Simulation summary

At the r2SCAN0 level, cubic GdB$_6$ in Pm-3m shows a spin magnetic moment of Gd of 7.10 μB. Measurements on it find an ordered moment of 6.9 μB (for Gd, neutron diffraction).